Simulation summary

When Y₂S₂Te [I4/mmm] is calculated with AM05 (remark: doubtful: it includes the strain energy of another functional's geometry), the heat of formation is -1.58 eV/atom.

When BaFe₄O₇ [P6₃/m] is calculated with vdW-DF (remark: not the ground state; doubtful: it includes the strain energy of another functional's geometry), the heat of formation is -1.72 eV/atom.

When NbCoGe [Pnma] is calculated with LAK, the density of states N(E) averaged over approximately EF ± 0.4 eV is 0.488 states/eV per atom.

We ran HSE06+D3(BJ) on Sn₄Se₅S₃ [Pm] (remark: doubtful) and found that its average electron effective mass is 0.50 m₀.

We ran PET-MAD-S 1.6 (machine-learned potential) on FeMn3Ni3 [R3m] (+0.8% uniaxial strain along [0001]) and found that its energy relative to the unstrained structure is 0.938 meV per atom and its uniaxial tensile stress (negative in compression) is 3.584 GPa.

When Y₂ScZn₆Al₆ [Fmmm] (+2.4% strain applied along the [001] axis) is calculated with HISS, the computed band gap is 0.00 eV.

We ran GGA-PBEsol on MnFeHfGa₂ [I4̄m2] (at the lattice parameters of MnFeHfSi₂) and found that its ⟨dNN⟩ is 2.381 angstrom and its Ga-site bond length averaged over the 5 nearest neighbours is 2.285 angstrom.

When Sc4TaTiCo6 [I4/mmm] is calculated with SevenNet-0 (machine-learned potential), the average volume per atom is 14.8 A^3/atom.

When C₁₆H₈Br₈GaS₄Se₈ [C2/c] (+1% strain applied along the [001] axis) is calculated with DFT-LDA, the density of states N(E) averaged over approximately EF ± 0.4 eV is 0.071 states/eV per atom.

When MnCo₂Al [P4/mmm] is calculated with r2SCAN meta-GGA, the magnetization M is 1.03 μB/atom. In experiments on MnCo2Al (Fm-3m), the saturation moment per atom is 1.018 μB.

We ran DFT-LDA on a sheet of ScSbSe3 (+0.8% biaxial strain in its plane) and found that its average electron effective mass is 0.19 m₀.

We ran r2SCAN meta-GGA on Y3MoO6 [R-3] (+3% biaxial strain in the (10-10) plane) (remark: doubtful: the gap is so narrow that the bands may be crossed or inverted) and found that its computed smallest valence-to-conduction band gap at the same k-point is 0.191 eV.

We ran MS0 on InBi [C2/m] (remark: doubtful: it includes the strain energy of another functional's geometry) and found that its relative energy taking the P2/m atomic ordering with 50% unlike-species pairs as zero is -28.73 meV per atom.

We ran GGA-PBEsol on PbTaNO2 [P4/mmm] (on the lattice of BaTaNO2) and found that its B0 is 187 GPa.

When Mg₂Pb₃S₃Se₂ [Imm2] ((001)-plane biaxial strain: +2%) is calculated with r2SCAN meta-GGA, the computed smallest valence-to-conduction band gap at the same k-point is 1.363 eV.

We ran HSE06 hybrid DFT on Ba₃GeTe₄ [P4/mmm] and found that its computed band gap is 1.60 eV.

We ran r2SCAN meta-GGA on MgNiGaO4 [Imma] and found that its ρ_calc is 5.212 g cm⁻³, its ⟨dNN⟩ is 1.893 angstrom, its a is 5.830 angstrom, its b lattice parameter is 5.905 angstrom, its cell parameter along the c axis is 8.023 angstrom and its Ni-site bond length averaged over the 6 nearest neighbours is 1.970 angstrom.

When InSeCl₇ [P1] is calculated with HSE06+D3, the distance from indium to the furthest atom in its first coordination sphere is 2.397 angstrom.

We ran r2SCAN meta-GGA on InAl₃SbAs₃ [P3m1] (at the lattice parameters of GaAl₃SbAs₃) and found that its B0 is 82 GPa.

We ran GGA-PBEsol on CsRbNaYCl₆ [F4̄3m] ((001)-plane biaxial strain: -0.8%) (remark: without LO-TO splitting) and found that its highest Γ-point phonon frequency is 294 cm-1.

We ran PET-OMat-S (machine-learned potential) on WNi₇ [P6̄m2] and found that its B0 is 220 GPa.

We ran HSE06 hybrid DFT on In₂GeSTe₂ [P3m1] and found that its average volume per atom is 27.5 A^3/atom.

We ran GGA-PBEsol on YSc₄AlN₆ [P3m1] and found that its lowest zone-center optical phonon frequency (negative if imaginary) is 94.42 cm-1.

When Ti2SnP [P63/mmc] is calculated with GGA-PBEsol, the reflectivity at 589 nm is 49.64 %, the optical constant n at 589 nm is 3.331, the extinction coefficient at 589 nm is 2.775, the optical constant n at 193 nm is 1.096 and the extinction coefficient at 193 nm is 2.379.

When ZrVS₃Se [Pm] (-1.5% strain applied along the [010] axis) is calculated with vdW-DF, the density of states N(E) averaged over approximately EF ± 0.2 eV is 0.480 states/eV per atom, the spin polarisation of the electronic states near the Fermi level is 86.63 % and the max. atomic spin moment ms is 1.153 Bohr magnetons.

We ran r2SCAN meta-GGA on LuCoAl₂ [Cmcm] and found that its density of states N(E) averaged over approximately EF ± 0.2 eV is 0.636 states/eV per atom, its Voigt–Reuss–Hill shear modulus is 58.09 GPa, its modulus of elasticity (Hill average) is 147.1 GPa, its ν (Hill average) is 0.266, its longitudinal sound velocity vl (polycrystalline) is 5.043 km/s and its aggregate shear-wave velocity VS is 2.847 km/s.

When ZnSiO₃ [Pnma] is calculated with GGA-PBEsol, the longitudinal sound velocity vl (polycrystalline) is 9.006 km/s, the aggregate shear-wave velocity VS is 5.102 km/s and the Debye temperature (elastic) is 833.6 K.

When Hg₃BiI₃ [Pm] (-1.5% strain applied along the [010] axis) is calculated with GGA-PBEsol, the average volume per atom is 38.7 A^3/atom.

When Zr₃AlSe [Cmcm] is calculated with r2SCAN meta-GGA, the heat of formation is -0.77 eV/atom.

We ran EAM (force field) on MoFe4Au [F-43m] (+1% biaxial strain in the (001) plane) and found that its average volume per atom is 13.3 A^3/atom.

When TiRuSi [Pnma] is calculated with BEEF-vdW, the density of states N(E) averaged over approximately EF ± 0.4 eV is 0.625 states/eV per atom.

We ran WC on Au₆In₂Ag [C2/m] and found that its density of states N(E) averaged over approximately EF ± 0.2 eV is 0.241 states/eV per atom.